Relaxed structures from a DFT study of Fe on Y's site in Y2O3 (Ia-3)

They can include metastable forms and reference structures, such as a clean host or a free molecule. Learned potentials proposed many of the starting structures, and made any amorphous part.

A periodic cell (FeO48Y31, charge -4, atomic moments summing to 4.1 μB), relaxed in r2SCAN:
80
Lattice="0 0 -10.6087 0 10.6087 0 10.6087 0 0" pbc="T T T"
Y 0.062 0.098 -10.559
Y 5.283 5.295 -10.565
Y 7.955 7.612 -10.576
Y 5.296 10.557 -10.584
Y 2.611 2.931 -10.547
O 4.058 1.526 -9.846
O 6.774 3.906 -9.557
O 1.516 6.672 -9.597
O 9.142 9.249 -9.544
O 4.409 8.913 -9.397
O 1.391 9.406 -9.259
O 9.446 1.561 -9.246
O 0.988 3.908 -9.235
O 6.381 6.76 -9.207
O 6.697 0.998 -9.104
O 3.897 4.26 -9.088
O 9.249 6.348 -9.12
Y 5.259 2.582 -8.311
Y 0.019 7.961 -8.266
Fe 1.748 0.01 -7.968
Y 2.313 5.314 -7.962
Y 7.61 5.295 -7.96
Y 8.301 10.591 -7.944
Y 0.053 2.619 -7.682
Y 5.261 8.019 -7.606
O 9.267 4.254 -6.82
O 3.931 6.328 -6.796
O 6.69 9.592 -6.8
O 6.404 3.856 -6.679
O 1.036 6.755 -6.693
O 1.384 1.153 -6.618
O 9.476 9.034 -6.649
O 4.391 1.702 -6.535
O 9.142 1.355 -6.364
O 1.531 3.933 -6.36
O 6.81 6.703 -6.42
O 4.01 9.086 -6.107
Y 5.282 0.044 -5.362
Y 2.715 2.342 -5.289
Y 7.968 2.983 -5.333
Y 0.029 5.282 -5.317
Y 2.66 7.628 -5.328
Y 0.016 10.534 -5.331
Y 5.385 5.382 -5.245
Y 7.866 8.251 -5.22
O 6.845 1.4 -4.258
O 9.227 6.689 -4.317
O 3.843 3.96 -4.228
O 1.486 9.211 -4.237
O 1.03 1.485 -3.919
O 9.56 3.824 -3.948
O 4.196 6.792 -3.903
O 6.323 9.247 -3.903
O 3.928 1.073 -3.78
O 6.705 4.192 -3.8
O 1.377 6.322 -3.792
O 9.235 9.546 -3.789
Y 5.315 2.642 -2.976
Y 0.019 7.963 -2.992
Y 7.624 0.013 -2.656
Y 8.244 5.396 -2.728
Y 2.32 10.605 -2.664
Y 3.004 5.293 -2.639
Y 5.408 7.892 -2.38
Y 10.593 2.666 -2.334
O 3.955 9.541 -1.56
O 9.248 1.077 -1.492
O 1.359 4.264 -1.503
O 6.376 1.468 -1.402
O 4.262 3.816 -1.373
O 6.7 6.285 -1.371
O 9.549 6.831 -1.392
O 1.061 9.14 -1.395
O 1.495 1.402 -1.131
O 9.088 3.957 -1.061
O 3.839 6.65 -1.066
O 6.864 9.197 -1.075
Y 7.92 2.325 -0.018
Y 10.6 5.326 -0.028
Y 2.728 8.283 -0.042

A periodic cell (FeO48Y31, charge +1, atomic moments summing to 3.9 μB), relaxed in r2SCAN with forces of up to 0.16 eV/Å left:
80
Lattice="0 0 -10.6087 0 10.6087 0 10.6087 0 0" pbc="T T T"
Y 8.011 2.25 -10.577
Y 2.659 3.014 -10.602
Y 5.301 5.318 -10.605
Fe 10.524 10.533 -10.563
O 9.156 9.25 -9.653
O 3.856 1.406 -9.568
O 6.837 3.913 -9.579
O 1.477 6.758 -9.568
O 9.807 1.263 -9.349
O 1.202 9.812 -9.305
O 1.036 3.846 -9.228
O 6.34 6.822 -9.234
O 4.159 9.134 -9.238
O 6.733 1.04 -9.125
O 3.947 4.289 -9.093
O 9.228 6.384 -9.113
Y 5.33 2.673 -8.3
Y 10.589 7.976 -8.34
Y 2.98 0.074 -7.973
Y 2.311 5.338 -7.953
Y 7.613 5.316 -7.956
Y 8.327 10.566 -7.978
Y 0.049 2.644 -7.63
Y 5.271 7.97 -7.616
O 1.385 1.045 -6.78
O 9.248 4.257 -6.821
O 3.911 6.374 -6.781
O 6.679 9.57 -6.815
O 4.257 1.504 -6.695
O 6.357 3.825 -6.68
O 1.031 6.828 -6.691
O 9.562 9.113 -6.701
O 9.123 1.379 -6.43
O 1.492 3.927 -6.366
O 6.781 6.695 -6.357
O 3.771 9.267 -6.36
Y 0.003 0.012 -5.302
Y 5.301 0.012 -5.308
Y 2.66 2.325 -5.296
Y 7.974 2.993 -5.322
Y 0.001 5.307 -5.3
Y 5.3 5.317 -5.301
Y 2.636 7.638 -5.282
Y 7.934 8.3 -5.314
O 6.829 1.367 -4.251
O 3.819 3.933 -4.254
O 9.115 6.701 -4.247
O 1.466 9.24 -4.183
O 1.02 1.519 -3.936
O 9.577 3.798 -3.916
O 4.251 6.812 -3.92
O 6.348 9.134 -3.908
O 3.926 1.058 -3.803
O 6.695 4.258 -3.823
O 1.359 6.376 -3.792
O 9.212 9.583 -3.838
Y 5.325 2.663 -2.992
Y 10.553 7.983 -2.981
Y 2.993 5.316 -2.651
Y 8.309 5.28 -2.656
Y 2.274 0.085 -2.632
Y 7.623 10.565 -2.639
Y 5.275 7.961 -2.3
Y 0.048 2.634 -2.248
O 1.37 4.288 -1.492
O 6.677 6.349 -1.504
O 3.86 9.582 -1.491
O 6.443 1.501 -1.371
O 4.277 3.823 -1.375
O 9.564 6.779 -1.379
O 9.399 0.78 -1.266
O 0.763 9.354 -1.219
O 1.564 1.459 -1.078
O 9.134 3.858 -1.035
O 3.772 6.72 -1.029
O 6.76 9.227 -1.039
Y 5.297 0.01 -0.006
Y 0 5.312 -0.001
Y 7.946 7.616 -0.025
Y 2.596 8.374 -0.028

A periodic cell (FeO48Y31, charge -1, atomic moments summing to 3.9 μB), relaxed in r2SCAN with forces of up to 0.14 eV/Å left:
80
Lattice="0 0 -10.6087 0 10.6087 0 10.6087 0 0" pbc="T T T"
Y 7.966 2.306 -10.591
Y 2.598 8.359 -10.592
O 3.803 1.401 -9.566
O 6.785 3.944 -9.575
O 1.479 6.676 -9.59
O 9.143 9.283 -9.64
O 9.434 1.617 -9.153
O 1.039 3.83 -9.232
O 6.344 6.827 -9.244
O 4.264 9.139 -9.246
O 6.642 1.037 -9.126
O 3.927 4.286 -9.111
O 9.206 6.376 -9.137
O 1.417 9.489 -9.052
Y 5.294 2.664 -8.31
Y 0.009 7.994 -8.325
Y 2.958 0.009 -7.983
Y 8.327 0.044 -8.004
Y 2.293 5.321 -7.968
Y 7.601 5.321 -7.971
Y 10.583 2.658 -7.636
Y 5.293 7.988 -7.626
O 1.367 1.066 -6.803
O 9.217 4.288 -6.797
O 3.916 6.371 -6.806
O 6.675 9.589 -6.814
O 4.252 1.52 -6.684
O 6.34 3.827 -6.686
O 1.031 6.813 -6.691
O 9.547 9.135 -6.716
O 6.782 6.7 -6.362
O 3.799 9.254 -6.351
O 9.102 1.389 -6.326
O 1.494 3.956 -6.346
Y 5.299 0.024 -5.319
Y 10.6 0.013 -5.324
Y 2.634 2.323 -5.315
Y 7.955 3.01 -5.304
Y 5.291 5.321 -5.314
Y 10.603 5.315 -5.305
Y 2.632 7.635 -5.314
Y 7.945 8.324 -5.332
O 6.794 1.391 -4.256
O 3.8 3.944 -4.264
O 9.097 6.698 -4.269
O 1.465 9.237 -4.26
O 1.012 1.506 -3.962
O 9.56 3.821 -3.925
O 4.244 6.814 -3.937
O 6.335 9.127 -3.935
O 3.917 1.057 -3.827
O 6.667 4.273 -3.817
O 1.361 6.376 -3.81
O 9.21 9.581 -3.848
Y 5.29 2.659 -3
Y 10.571 7.991 -2.998
Y 2.981 5.326 -2.65
Y 8.297 5.301 -2.66
Y 2.286 0.041 -2.644
Y 7.612 10.6 -2.642
Y 0.023 2.618 -2.268
Y 5.276 7.972 -2.31
O 1.359 4.304 -1.496
O 6.672 6.364 -1.505
O 3.89 9.574 -1.503
O 9.266 0.972 -1.445
O 6.35 1.494 -1.398
O 4.259 3.837 -1.383
O 9.554 6.783 -1.395
O 0.968 9.175 -1.356
O 1.604 1.474 -1.177
O 9.108 3.912 -1.057
O 6.757 9.238 -1.054
O 3.791 6.707 -1.045
Fe 10.3 10.285 -0.31
Y 5.278 0.022 -0.012
Y 2.633 2.999 -0.014
Y 5.289 5.329 -0.003
Y 10.596 5.307 0
Y 7.96 7.638 -0.033

A periodic cell (FeO48Y31, charge -1, atomic moments summing to 3.9 μB), relaxed in r2SCAN with forces of up to 0.10 eV/Å left:
80
Lattice="0 0 -10.6087 0 10.6087 0 10.6087 0 0" pbc="T T T"
Y 2.624 2.975 -10.593
Y 7.967 7.632 -10.598
Y 5.308 10.602 -10.606
Fe 0.184 0.163 -10.452
O 3.828 1.382 -9.566
O 6.799 3.917 -9.567
O 1.484 6.694 -9.565
O 9.054 9.178 -9.496
O 9.63 1.429 -9.273
O 1.037 3.83 -9.224
O 6.338 6.795 -9.231
O 4.244 9.125 -9.225
O 6.696 1.04 -9.115
O 3.919 4.259 -9.107
O 9.227 6.328 -9.119
O 1.346 9.609 -9.143
Y 5.312 2.648 -8.306
Y 10.59 7.999 -8.34
Y 2.969 0.013 -7.98
Y 2.293 5.317 -7.953
Y 7.61 5.3 -7.964
Y 8.326 10.582 -7.99
Y 0.011 2.623 -7.632
Y 5.297 7.962 -7.615
O 1.378 1.041 -6.774
O 9.231 4.248 -6.807
O 3.919 6.351 -6.794
O 6.678 9.564 -6.799
O 4.255 1.496 -6.681
O 6.346 3.809 -6.679
O 1.034 6.804 -6.684
O 9.576 9.114 -6.663
O 9.123 1.379 -6.363
O 3.794 9.233 -6.354
O 1.489 3.922 -6.348
O 6.792 6.681 -6.349
Y 2.646 2.3 -5.293
Y 7.962 2.988 -5.306
Y 5.299 5.305 -5.304
Y 10.599 5.308 -5.307
Y 2.635 7.614 -5.3
Y 7.955 8.303 -5.302
Y 5.295 10.605 -5.3
Y 10.6 10.606 -5.293
O 6.793 1.374 -4.262
O 3.807 3.926 -4.255
O 9.103 6.678 -4.258
O 1.482 9.233 -4.258
O 1.04 1.491 -3.913
O 9.561 3.81 -3.925
O 4.249 6.794 -3.925
O 6.336 9.106 -3.931
O 3.915 1.041 -3.801
O 6.677 4.254 -3.814
O 1.365 6.348 -3.803
O 9.221 9.561 -3.813
Y 5.299 2.641 -2.989
Y 10.603 7.982 -2.964
Y 7.628 0.004 -2.631
Y 2.983 5.303 -2.641
Y 8.298 5.301 -2.646
Y 2.259 10.605 -2.605
Y 10.587 2.626 -2.282
Y 5.294 7.957 -2.303
O 9.187 1.106 -1.546
O 1.377 4.252 -1.478
O 6.668 6.34 -1.502
O 3.926 9.576 -1.49
O 6.331 1.487 -1.371
O 4.246 3.801 -1.372
O 9.555 6.793 -1.379
O 1.066 9.11 -1.385
O 1.449 1.356 -0.995
O 9.11 3.938 -1.027
O 3.799 6.684 -1.041
O 6.781 9.224 -1.046
Y 8 2.261 -0.009
Y 5.301 5.299 -0.001
Y 10.601 5.31 0
Y 2.608 8.329 -0.011

A periodic cell (FeO48Y31, charge -2, atomic moments summing to 3 μB), relaxed in r2SCAN with forces of up to 0.18 eV/Å left:
80
Lattice="0 0 -10.6087 0 10.6087 0 10.6087 0 0" pbc="T T T"
Y 2.634 2.957 -10.585
Fe 0.98 0.141 -10.392
O 3.906 1.392 -9.6
O 6.79 3.891 -9.605
O 1.488 6.662 -9.58
O 8.91 9.062 -9.391
O 6.322 6.747 -9.25
O 1.054 3.827 -9.23
O 4.262 9.104 -9.244
O 6.671 0.993 -9.149
O 9.407 1.642 -9.139
O 3.927 4.244 -9.122
O 9.223 6.253 -9.149
O 1.336 9.477 -9.046
Y 5.337 2.617 -8.34
Y 10.536 7.944 -8.336
Y 2.979 0.026 -8.025
Y 8.334 0.003 -8.019
Y 2.297 5.296 -7.975
Y 7.612 5.253 -7.99
Y 0.003 2.61 -7.651
Y 5.319 7.953 -7.637
O 1.391 1.02 -6.782
O 9.23 4.246 -6.799
O 3.936 6.331 -6.821
O 6.686 9.558 -6.81
O 4.261 1.481 -6.714
O 6.357 3.78 -6.695
O 1.032 6.776 -6.703
O 9.592 9.095 -6.654
O 6.805 6.655 -6.375
O 3.806 9.209 -6.381
O 9.145 1.364 -6.299
O 1.513 3.918 -6.347
Y 2.649 2.276 -5.319
Y 7.976 2.971 -5.306
Y 0 5.286 -5.326
Y 5.309 5.279 -5.327
Y 2.644 7.593 -5.341
Y 7.967 8.289 -5.329
Y 0.001 10.588 -5.307
Y 5.296 10.582 -5.34
O 6.77 1.358 -4.303
O 3.814 3.905 -4.282
O 9.108 6.656 -4.285
O 1.5 9.202 -4.301
O 4.259 6.769 -3.958
O 6.331 9.074 -3.974
O 1.059 1.469 -3.936
O 9.579 3.807 -3.941
O 3.92 1.008 -3.838
O 6.682 4.238 -3.826
O 1.38 6.32 -3.832
O 9.226 9.527 -3.821
Y 5.295 2.614 -3.018
Y 0.01 7.949 -2.99
Y 2.994 5.278 -2.664
Y 8.31 5.285 -2.665
Y 2.304 10.542 -2.66
Y 7.615 10.599 -2.675
Y 10.591 2.609 -2.321
Y 5.317 7.926 -2.338
O 9.096 1.206 -1.712
O 1.397 4.245 -1.495
O 6.669 6.297 -1.528
O 1.174 8.98 -1.455
O 3.976 9.529 -1.544
O 6.281 1.444 -1.412
O 4.25 3.777 -1.398
O 9.562 6.783 -1.399
O 1.516 1.375 -1.108
O 3.82 6.649 -1.065
O 6.81 9.187 -1.089
O 9.122 3.949 -1.048
Y 8.006 2.25 -0.053
Y 0.008 5.284 -0.023
Y 5.304 5.26 -0.027
Y 7.951 7.592 -0.006
Y 2.652 8.267 -0.024
Y 5.327 10.572 -0.031

A periodic cell (FeO48Y31, charge -2, atomic moments summing to 3.1 μB), relaxed in r2SCAN with forces of up to 0.26 eV/Å left:
80
Lattice="0 0 -10.6087 0 10.6087 0 10.6087 0 0" pbc="T T T"
Y 2.6 2.955 -10.578
Y 7.967 7.641 -10.601
Y 5.316 10.604 -10.606
Fe 0.318 0.392 -9.816
O 3.871 1.397 -9.566
O 6.793 3.931 -9.585
O 1.494 6.709 -9.561
O 8.99 9.167 -9.424
O 9.512 1.588 -9.307
O 1.034 3.881 -9.22
O 6.336 6.794 -9.237
O 4.269 9.139 -9.216
O 6.694 1.058 -9.129
O 3.928 4.274 -9.101
O 9.232 6.335 -9.121
O 1.4 9.557 -9.143
Y 5.32 2.659 -8.317
Y 10.577 8.001 -8.335
Y 8.305 0.014 -7.981
Y 2.976 0.055 -7.986
Y 2.294 5.323 -7.965
Y 7.622 5.292 -7.975
Y 0.067 2.589 -7.652
Y 5.304 7.973 -7.621
O 9.236 4.248 -6.816
O 3.929 6.356 -6.8
O 6.68 9.581 -6.803
O 1.416 1.026 -6.688
O 4.264 1.513 -6.683
O 6.354 3.816 -6.682
O 1.031 6.807 -6.699
O 9.575 9.117 -6.65
O 9.139 1.393 -6.357
O 1.508 3.917 -6.354
O 6.797 6.681 -6.362
O 3.8 9.236 -6.364
Y 10.598 0.002 -5.274
Y 2.643 2.292 -5.268
Y 7.977 2.997 -5.304
Y 5.306 5.31 -5.307
Y 10.604 5.293 -5.332
Y 2.635 7.62 -5.317
Y 7.957 8.304 -5.315
Y 5.278 10.605 -5.308
O 6.77 1.38 -4.298
O 3.809 3.938 -4.257
O 9.098 6.663 -4.293
O 1.471 9.23 -4.317
O 6.321 9.097 -3.956
O 1.032 1.491 -3.903
O 9.579 3.823 -3.934
O 4.257 6.804 -3.932
O 3.907 1.026 -3.805
O 6.679 4.258 -3.813
O 1.378 6.323 -3.844
O 9.206 9.545 -3.807
Y 5.279 2.641 -3.001
Y 0.012 7.951 -3.005
Y 7.601 0.012 -2.664
Y 8.308 5.306 -2.657
Y 2.99 5.317 -2.639
Y 2.253 10.579 -2.581
Y 0.001 2.621 -2.274
Y 5.305 7.964 -2.308
O 9.065 1.247 -1.716
O 1.39 4.297 -1.47
O 6.674 6.34 -1.509
O 1.235 8.899 -1.526
O 3.97 9.588 -1.492
O 6.269 1.479 -1.393
O 4.249 3.809 -1.38
O 9.545 6.812 -1.393
O 1.524 1.399 -1.065
O 6.802 9.225 -1.058
O 9.116 3.987 -1.025
O 3.83 6.683 -1.04
Y 7.96 2.302 -0.082
Y 0.006 5.333 -0.01
Y 5.299 5.294 -0.009
Y 2.64 8.31 -0.026

A periodic cell (FeO48Y31, charge -3, atomic moments summing to 2.2 μB), relaxed in r2SCAN with forces of up to 0.15 eV/Å left:
80
Lattice="0 0 -10.6087 0 10.6087 0 10.6087 0 0" pbc="T T T"
Y 5.262 5.295 -10.59
Y 10.592 5.347 -10.597
Y 7.923 7.607 -10.592
Y 2.605 8.341 -10.598
Y 5.325 10.606 -10.587
Y 2.567 2.937 -10.526
O 3.915 1.412 -9.569
O 6.778 3.942 -9.572
O 1.465 6.729 -9.544
Fe 0.246 0.389 -9.401
O 8.854 9.091 -9.371
O 9.479 1.638 -9.286
O 1 3.919 -9.19
O 6.297 6.787 -9.214
O 4.266 9.154 -9.201
O 6.696 1.065 -9.113
O 3.912 4.286 -9.065
O 9.203 6.319 -9.105
O 1.389 9.539 -9.046
Y 5.321 2.666 -8.307
Y 10.526 8.028 -8.303
Y 8.32 0.014 -7.962
Y 2.967 0.108 -7.991
Y 2.267 5.337 -7.951
Y 7.604 5.296 -7.953
Y 0.088 2.564 -7.622
Y 5.288 7.989 -7.6
O 9.21 4.263 -6.787
O 3.91 6.364 -6.782
O 6.66 9.581 -6.771
O 4.27 1.536 -6.669
O 6.342 3.823 -6.659
O 1.005 6.811 -6.683
O 1.45 1.013 -6.614
O 9.524 9.059 -6.587
O 9.121 1.403 -6.307
O 1.504 3.932 -6.324
O 6.768 6.68 -6.335
O 3.788 9.245 -6.341
Y 5.271 0.009 -5.304
Y 7.97 3.002 -5.279
Y 5.278 5.308 -5.287
Y 10.582 5.299 -5.319
Y 2.616 7.625 -5.312
Y 7.922 8.3 -5.279
Y 10.581 10.599 -5.288
Y 2.63 2.3 -5.247
O 6.749 1.393 -4.276
O 9.074 6.66 -4.27
O 1.445 9.214 -4.314
O 3.791 3.95 -4.222
O 0.992 1.485 -3.927
O 9.568 3.836 -3.912
O 4.235 6.811 -3.913
O 6.29 9.112 -3.928
O 3.901 1.031 -3.806
O 6.659 4.263 -3.791
O 1.363 6.325 -3.831
O 9.189 9.541 -3.779
Y 5.254 2.646 -2.973
Y 10.6 7.955 -2.988
Y 7.594 0.022 -2.656
Y 2.967 5.324 -2.602
Y 8.294 5.306 -2.635
Y 2.263 10.578 -2.598
Y 0.017 2.62 -2.272
Y 5.28 7.97 -2.288
O 9.056 1.268 -1.72
O 6.632 6.326 -1.503
O 1.23 8.902 -1.521
O 3.964 9.592 -1.471
O 6.264 1.48 -1.381
O 4.234 3.822 -1.35
O 1.366 4.333 -1.438
O 9.519 6.82 -1.382
O 1.679 1.514 -1.243
O 6.795 9.221 -1.06
O 9.101 3.995 -1.013
O 3.798 6.703 -1.01
Y 7.957 2.311 -0.074

A periodic cell (FeO48Y31, charge -1, atomic moments summing to 3.9 μB), relaxed in r2SCAN with forces of up to 0.19 eV/Å left:
80
Lattice="0 0 -10.6087 0 10.6087 0 10.6087 0 0" pbc="T T T"
Y 2.642 2.994 -10.598
Fe 0.39 0.39 -10.221
O 3.832 1.383 -9.569
O 6.801 3.909 -9.585
O 1.485 6.708 -9.563
O 8.96 9.125 -9.418
O 9.642 1.44 -9.278
O 1.041 3.833 -9.228
O 6.328 6.782 -9.241
O 4.253 9.127 -9.222
O 1.332 9.642 -9.169
O 6.707 1.048 -9.124
O 3.918 4.258 -9.118
O 9.233 6.309 -9.125
Y 10.565 7.995 -8.351
Y 5.32 2.648 -8.318
Y 2.993 0.012 -7.968
Y 2.291 5.322 -7.963
Y 7.606 5.294 -7.977
Y 8.303 10.584 -7.973
Y 0.011 2.642 -7.618
Y 5.301 7.956 -7.619
O 1.383 1.041 -6.778
O 9.224 4.252 -6.812
O 3.92 6.344 -6.803
O 6.675 9.565 -6.798
O 4.256 1.493 -6.691
O 6.343 3.807 -6.689
O 1.025 6.804 -6.702
O 9.584 9.116 -6.656
O 9.126 1.389 -6.356
O 1.491 3.919 -6.354
O 6.794 6.677 -6.359
O 3.799 9.225 -6.357
Y 10.597 -0.001 -5.294
Y 2.648 2.293 -5.29
Y 7.956 2.992 -5.308
Y 5.302 5.303 -5.308
Y 10.595 5.308 -5.322
Y 2.633 7.608 -5.316
Y 7.955 8.299 -5.308
Y 5.289 10.596 -5.302
O 6.781 1.371 -4.282
O 3.806 3.922 -4.267
O 9.095 6.666 -4.281
O 1.484 9.235 -4.303
O 1.048 1.487 -3.903
O 9.565 3.813 -3.935
O 4.252 6.796 -3.934
O 6.33 9.095 -3.945
O 3.908 1.026 -3.807
O 6.676 4.253 -3.816
O 1.37 6.328 -3.829
O 9.219 9.555 -3.817
Y 5.294 2.635 -3.003
Y 0.002 7.959 -2.99
Y 7.62 0.003 -2.651
Y 2.992 5.304 -2.654
Y 8.299 5.303 -2.654
Y 2.259 10.566 -2.615
Y 10.584 2.638 -2.307
Y 5.302 7.957 -2.311
O 9.127 1.191 -1.648
O 1.389 4.254 -1.486
O 6.664 6.33 -1.516
O 1.191 8.963 -1.485
O 3.956 9.587 -1.495
O 6.309 1.487 -1.377
O 4.251 3.799 -1.386
O 9.554 6.795 -1.391
O 6.794 9.22 -1.056
O 1.442 1.333 -0.968
O 9.116 3.955 -1.025
O 3.812 6.677 -1.044
Y 7.995 2.259 -0.045
Y 5.307 5.29 -0.015
Y 10.608 5.317 -0.013
Y 7.958 7.62 0
Y 2.636 8.305 -0.027
Y 5.316 10.599 -0.003

A periodic cell (FeO48Y31, charge -1, atomic moments summing to 3.9 μB), relaxed in r2SCAN:
80
Lattice="0 0 -10.6087 0 10.6087 0 10.6087 0 0" pbc="T T T"
Y 7.999 2.267 -10.596
O 3.822 1.382 -9.565
O 6.802 3.922 -9.568
O 1.491 6.69 -9.577
O 9.124 9.239 -9.578
O 9.563 1.492 -9.225
O 1.045 3.826 -9.229
O 6.352 6.806 -9.238
O 4.25 9.125 -9.234
O 1.352 9.598 -9.159
O 6.68 1.032 -9.116
O 3.926 4.262 -9.112
O 9.23 6.354 -9.125
Y 5.31 2.649 -8.308
Y 0.005 8.004 -8.347
Y 2.964 0.005 -7.988
Y 2.3 5.314 -7.962
Y 7.616 5.305 -7.968
Y 8.34 10.605 -8
Y 0.001 2.628 -7.639
Y 5.301 7.967 -7.621
O 1.38 1.045 -6.788
O 9.233 4.257 -6.805
O 3.926 6.352 -6.8
O 6.684 9.566 -6.806
O 4.257 1.497 -6.685
O 6.351 3.812 -6.683
O 1.038 6.806 -6.692
O 9.573 9.115 -6.69
O 6.795 6.682 -6.355
O 3.801 9.236 -6.358
O 9.124 1.378 -6.347
O 1.5 3.93 -6.349
Y 5.304 0 -5.307
Y 2.647 2.302 -5.298
Y 7.967 2.991 -5.306
Y -0.001 5.304 -5.306
Y 5.304 5.304 -5.307
Y 2.639 7.617 -5.309
Y 7.959 8.306 -5.315
Y 0 10.607 -5.307
O 6.806 1.372 -4.254
O 3.813 3.926 -4.26
O 9.107 6.678 -4.265
O 1.484 9.23 -4.264
O 1.032 1.493 -3.925
O 9.567 3.801 -3.922
O 4.255 6.797 -3.931
O 6.349 9.112 -3.929
O 3.922 1.042 -3.809
O 6.681 4.256 -3.814
O 1.373 6.353 -3.808
O 9.226 9.564 -3.826
Y 5.305 2.641 -2.993
Y 10.604 7.981 -2.975
Y 8.306 5.295 -2.651
Y 2.267 0.006 -2.613
Y 2.99 5.302 -2.646
Y 7.641 10.602 -2.626
Y 10.605 2.605 -2.265
Y 5.297 7.959 -2.306
O 9.256 1.008 -1.454
O 1.376 4.257 -1.487
O 6.68 6.346 -1.502
O 3.924 9.574 -1.499
O 6.358 1.484 -1.38
O 4.255 3.803 -1.375
O 9.563 6.782 -1.385
O 1.041 9.119 -1.387
O 1.484 1.371 -1.038
O 9.115 3.916 -1.038
O 3.803 6.686 -1.047
O 6.783 9.226 -1.047
Y 5.303 0 -0.003
Y 2.626 2.969 0.001
Y 5.303 5.305 -0.002
Y 10.606 5.303 -0.001
Y 7.981 7.638 -0.007
Y 2.607 8.342 -0.015
Fe 10.604 10.604 -0.006

A periodic cell (FeO96Y63, charge -1, atomic moments summing to 3.9 μB), relaxed in r2SCAN:
160
Lattice="-10.6087 -10.6087 0 -10.6087 0 -10.6087 0 -10.6087 -10.6087" pbc="T T T"
Fe -21.046 -21.062 -21.069
O -12.146 -12.031 -20.115
O -14.873 -14.421 -19.84
O -17.293 -16.957 -19.718
Y -13.604 -15.906 -18.567
Y -12.887 -10.632 -18.601
Y -15.903 -13.256 -18.22
Y -10.598 -7.981 -18.245
O -17.289 -14.863 -17.401
O -14.529 -11.649 -17.401
O -9.225 -9.564 -17.388
O -16.959 -19.719 -17.292
O -14.866 -17.404 -17.286
O -11.632 -12.102 -17.272
O -19.721 -17.291 -16.958
O -14.417 -14.532 -16.95
O -12.091 -9.227 -16.968
Y -13.257 -18.22 -15.901
Y -15.914 -15.912 -15.911
Y -10.61 -15.905 -15.916
Y -18.569 -13.6 -15.903
Y -13.254 -12.908 -15.917
Y -15.915 -10.608 -15.907
Y -10.61 -10.604 -15.911
Y -7.955 -8.297 -15.91
O -14.422 -19.84 -14.87
O -17.406 -17.287 -14.864
O -12.103 -14.53 -14.864
O -9.113 -11.983 -14.864
O -14.416 -9.23 -14.87
O -11.65 -17.398 -14.529
O -16.953 -14.415 -14.531
O -14.866 -12.101 -14.53
O -9.563 -9.112 -14.526
O -11.652 -6.802 -14.538
O -14.534 -16.951 -14.415
O -19.843 -14.865 -14.414
O -9.231 -14.869 -14.418
O -11.987 -11.646 -14.41
O -6.682 -9.563 -14.417
Y -15.906 -18.567 -13.601
Y -10.607 -13.258 -13.607
Y -18.222 -15.902 -13.255
Y -12.91 -15.917 -13.252
Y -13.608 -10.606 -13.258
Y -8.299 -10.606 -13.258
Y -12.92 -5.303 -13.263
Y -2.971 -10.602 -13.242
Y -10.628 -18.595 -12.891
Y -15.921 -13.252 -12.908
Y -5.303 -13.262 -12.92
Y -10.609 -7.954 -12.915
O -12.021 -20.116 -12.146
O -9.228 -16.959 -12.09
O -14.533 -14.863 -12.102
O -6.686 -11.652 -12.1
O -17.282 -11.633 -12.102
O -11.986 -9.566 -12.098
O -9.228 -6.351 -12.102
O -11.649 -14.408 -11.986
O -20.146 -12.107 -11.999
O -9.567 -12.098 -11.984
O -14.865 -9.112 -11.985
O -4.276 -9.121 -11.981
O -6.348 -6.794 -11.987
O -11.656 -3.823 -11.99
O -6.803 -14.536 -11.651
O -3.823 -11.992 -11.658
O -12.102 -6.687 -11.654
O -12.101 -17.273 -11.631
O -17.405 -14.527 -11.648
O -14.414 -11.984 -11.647
O -9.114 -9.229 -11.646
Y -7.982 -18.24 -10.599
Y -15.907 -15.915 -10.609
Y -10.605 -15.907 -10.61
Y -13.26 -13.604 -10.606
Y -18.604 -12.885 -10.626
Y -7.954 -12.913 -10.607
Y -15.913 -10.608 -10.605
Y -10.607 -10.605 -10.606
Y -5.296 -10.61 -10.608
Y -13.26 -8.299 -10.607
Y -2.605 -8.346 -10.619
Y -7.952 -7.608 -10.606
Y -10.61 -5.301 -10.609
Y -13.243 -2.974 -10.602
O -9.112 -14.524 -9.56
O -12.1 -11.983 -9.566
O -17.39 -9.224 -9.566
O -6.795 -9.229 -9.565
O -14.419 -6.682 -9.564
O -3.8 -6.69 -9.57
O -9.118 -3.918 -9.573
O -0.981 -9.174 -9.27
O -9.567 -17.386 -9.225
O -14.871 -14.417 -9.231
O -16.966 -12.091 -9.23
O -6.349 -12.102 -9.226
O -11.648 -9.112 -9.228
O -9.563 -6.799 -9.229
O -9.258 -1.002 -9.152
O -11.985 -14.86 -9.113
O -9.229 -11.645 -9.113
O -14.528 -9.562 -9.113
O -3.912 -9.57 -9.117
O -6.679 -6.345 -9.114
O -11.983 -4.282 -9.122
Y -10.607 -13.257 -8.298
Y -15.913 -7.954 -8.297
Y -5.29 -7.959 -8.31
Y -10.619 -2.611 -8.343
Y -8.299 -15.909 -7.953
Y -18.246 -10.598 -7.981
Y -12.915 -10.607 -7.954
Y -7.607 -10.604 -7.953
Y -8.309 -5.292 -7.96
Y -2.994 -5.309 -7.963
Y -10.606 -7.952 -7.607
Y -5.315 -2.646 -7.617
O -14.538 -11.651 -6.803
O -9.229 -9.564 -6.797
O -1.372 -6.354 -6.811
O -11.989 -6.348 -6.794
O -6.685 -4.26 -6.799
O -9.565 -14.415 -6.679
O -11.652 -12.098 -6.686
O -6.343 -9.113 -6.681
O -4.261 -6.797 -6.686
O -9.569 -3.803 -6.69
O -3.814 -3.926 -6.355
O -6.81 -1.372 -6.356
O -6.796 -11.986 -6.346
O -12.103 -9.227 -6.348
O -9.115 -6.679 -6.345
Y -13.263 -12.919 -5.303
Y -10.61 -10.607 -5.297
Y -7.958 -8.307 -5.294
Y -2.647 -7.615 -5.316
Y -5.303 -5.302 -5.304
Y -0.002 -5.303 -5.304
Y -7.963 -2.994 -5.311
Y -5.307 -0.001 -5.306
O -9.122 -11.981 -4.267
O -6.798 -6.684 -4.262
O -1.499 -3.93 -4.263
O -9.571 -9.113 -3.92
O -6.355 -3.814 -3.928
O -4.267 -1.499 -3.934
O -11.992 -11.656 -3.823
O -6.69 -9.566 -3.803
O -3.927 -6.354 -3.817
Y -10.607 -13.234 -2.964
Y -5.31 -7.961 -2.995
Y -8.345 -10.609 -2.609
Y -7.616 -5.312 -2.648
O -3.934 -4.268 -1.501
O -6.356 -6.809 -1.373
O -9.156 -9.25 -1.002
Y -5.306 -5.306 -0.001
